| compound | symmetry | functional | remark | result | experimental value |
|---|---|---|---|---|---|
| trigonal LiIrTe2 | #164 | r²SCAN | doubtful: two programs disagree under PBEsol | lattice constant c 6.014 Å | - |
| orthorhombic HfScRh2Cu2Si4 | #21 | r²SCAN-L | doubtful: it includes the strain energy of another functional's geometry | formation energy -0.62 eV per atom | - |
| rhombohedral ZnIn2GeO6 | #146 | r²SCAN | - | hole mass (harmonic mean over directions) 1.924 m_e | - |
| tetragonal Mg2SSe | #115 | GGA-PBEsol | - | lowest optical phonon at the zone centre (negative if imaginary) 96.48 cm⁻¹; mean lattice thermal conductivity at 300 K 15.05 W/(m K); lattice thermal conductivity across the c axis at 300 K 16.27 W/(m K); lattice thermal conductivity along the c axis at 300 K 12.62 W/(m K); mean lattice thermal conductivity at 300 K with a single isotope of each element 15.95 W/(m K) | - |
| tetragonal Ba2Lu2O5 | #123 | GGA-PBEsol | - | bulk modulus 105 GPa | - |
| hexagonal Pt3Pd3GeSi2 | #189 | r²SCAN+SOC | - | density of states within about 0.2 eV of the Fermi level 0.184 states/eV per atom | - |
| monoclinic Al3InP2Sb2 | #8 | HSE | - | mean distance from Al to its 4 nearest neighbours 2.536 Å; mean distance from In to its 4 nearest neighbours 2.656 Å | - |
| perovskite LaScO3 | - | r²SCAN | - | volume 13.3 Å³ per atom | volume 13.31 Å³/atom (diffraction) |